First-principles data

We ran GGA-PBEsol on AgIn (space group R-3m) (+2% biaxial strain in the (0001) plane) and found that its strain perpendicular to the (0001) plane is -1.551 %.

We ran DFT-LDA on GaAl3O6 (space group R3) (+1.5% biaxial strain in the (0001) plane) and found that its lattice parameter along the a axis is 4.856 angstrom, its unit-cell parameter c is 12.88 angstrom, its D_calc is 4.670 g/cm3, its mean distance to the closest neighbouring atom is 1.872 angstrom, its minimum first-shell coordination distance d_min of Al is 1.865 angstrom and its longest Al–neighbour distance in the first coordination sphere is 1.977 angstrom.

When HfS8Zr3 (space group #115) is calculated with r2SCAN meta-GGA, the average electron effective mass is 0.20 m_e.

When BiCrMoSb3 (space group #6) (+1.2% axial strain in the [100] direction) is calculated with GGA-PBEsol, the longest Mo–neighbour distance in the first coordination sphere is 2.818 angstrom and the strain averaged over the two transverse directions is -0.435 %.

We ran PET-OMAD-S (machine-learned potential) on NaPZn (space group #129) (remark: without LO-TO splitting) and found that its highest optical phonon frequency at Γ is 296 cm⁻¹.

We ran PET-OMAD-S (machine-learned potential) on Pt2Si3V (space group #26) and found that its volume per atom is 14.1 A^3/atom.

When BGaN2 (space group #25) is calculated with r2SCAN+rVV10, the volume per atom is 11.1 A^3/atom.

When MgO2 (space group #141) is calculated with revTPSS, the theoretical VBM–CBM gap is 0.00 eV. Experiment gives MgO2 (Pa-3) an optical gap of 4.41 eV (nanostructure, UV-Vis absorption).